Simulation summary

Formula; Symmetry; Case; Theory; Remark; Result; lab value
tetragonal PbHg4S5; I4/mmm; lattice fixed to that of PbCd4S5; vdW-DF; -; near-Fermi-level density of states (DOS, window half-width ≈ 0.2 eV) 0.291 states/eV per atom; -
UReB3; P63/mmc; +2.4% uniaxial strain along [11-20]; HSE06; -; volume 11 A^3/atom; unstrained UReB3 (P63/mmc): volume 11.40 Å³/atom (diffraction)
RhAl5; P4/mmm; -; OFR2; -; near-Fermi-level density of states (DOS, window half-width ≈ 0.2 eV) 0.340 states/eV per atom; -
rhombohedral Ba2Rh2Zn; R-3m; (10-10) plane strained biaxially by +1.6%; mBEEF; -; "near-Fermi-level density of states (DOS, window half-width ≈ 0.2 eV) 0.626 states/eV per atom; energy relative to the unstrained structure 1.984 meV per atom; average of the two in-plane principal stresses (tension taken as positive) 0.736 GPa"; -
hexagonal Ru7Co3; P-6m2; -; PBEsol; -; volume 13 A^3/atom; -
hexagonal CeNiSi; P6_3/mmc; -; r2SCAN; -; "GH 39.50 GPa; Young's modulus (Voigt–Reuss–Hill average) 105.8 GPa; C11 182.4 GPa; C12 106.2 GPa; C13 79.20 GPa; C33 123.8 GPa"; -
tetragonal Ti4Mn; I4/m; -; PBEsol; -; "C33 269.9 GPa; C44 38.82 GPa; Poisson's ratio (Hill) 0.334; longitudinal wave velocity of the polycrystalline aggregate 6.078 km s⁻¹; vt (polycrystal) 3.035 km s⁻¹; Debye temperature from elastic constants 410.4 K"; -
rhombohedral CdInSbS; R3m; -; BEEF-vdW; -; volume 32 A^3/atom; -
tetragonal MoCu2; I4/mmm; -; SG4; -; "C13 177.9 GPa; C33 230.4 GPa; C44 127.9 GPa; Poisson's ratio (Hill) 0.343; longitudinal wave velocity of the polycrystalline aggregate 5.545 km s⁻¹; vt (polycrystal) 2.710 km s⁻¹"; -
Au3Ni4In2; C2/m; -; r2SCAN; -; formation energy from the elements 0.0 eV per atom; -
tetragonal CuAlSiTe4; I-4; (001) plane strained biaxially by -1%; PBEsol; -; computed band gap Eg 0.7 eV; -
hexagonal Ti3Te4; P6_3/m; -; LDA; -; lowest ω_opt(Γ) (< 0 if imaginary) 62.20 cm^-1; -
TaNO; C2/m; -; r2SCAN; -; "cell parameter a 13.09 angstrom; lattice parameter b 3.864 angstrom; unit cell dimension c 6.732 angstrom; D_calc 8.639 g/cc; average nearest-neighbor distance ⟨dNN⟩ 1.947 angstrom; interaxial angle β in the conventional cell 107.7 °"; a = 12.931, b = 3.874, c = 6.698 Å (powder X-ray diffraction, on the paper's own axes)
In5P2AsSb2; I-4m2; -; HSE06; -; computed band gap Eg 0.4 eV; -
tetragonal YRh2P2; P4/nmm; -; HSE06; -; computed band gap Eg 0.0 eV; -
Cu3Au-type TiPt3; -; -1% uniaxial deformation along [001]; r2SCAN; -; "D_calc 17.49 g/cc; average nearest-neighbor distance ⟨dNN⟩ 2.764 angstrom; minimum distance from Ti to its nearest neighbors 2.764 angstrom; maximum first-shell bond length around titanium 2.783 angstrom; mean lateral strain ε_lat 0.364 %"; -
tetragonal ordered Ba0.75Ca0.25Te; P4/mmm; -; PBEsol; -; formation energy from the elements -1.7 eV per atom; -
orthorhombic chromium antimonate; Cmmm; -; CHGNet 0.3.0 (machine-learned potential); -; lowest ω_opt(Γ) (< 0 if imaginary) 70.29 cm^-1; -
MgLi2SnS4; P-42m; -; rSCAN; doubtful: it includes the strain energy of another functional's geometry; formation energy from the elements -1.2 eV per atom; -
trigonal GaB5P6; P3m1; (10-10) plane strained biaxially by +3%; r2SCAN; -; computed band gap Eg 0.0 eV; -
rhombohedral La2CoAg; R-3m; -; PBEsol; -; formation energy from the elements -0.1 eV per atom; -
tetragonal SrTi2HfO6; P4/mmm; pressurized to 6 GPa; LDA; -; near-Fermi-level density of states (DOS, window half-width ≈ 0.2 eV) 0.424 states/eV per atom; -
tetragonal Pb2Zn2SeTe3; P-4m2; pressurized to 6 GPa; MACE-MPA-0 (machine-learned potential); -; volume 31 A^3/atom; -
tetragonal MnFe2Ni; P4/mmm; (001) plane strained biaxially by -1.6%; OFR2; doubtful; total magnetic moment per atom 0.7 Bohr magnetons per atom; -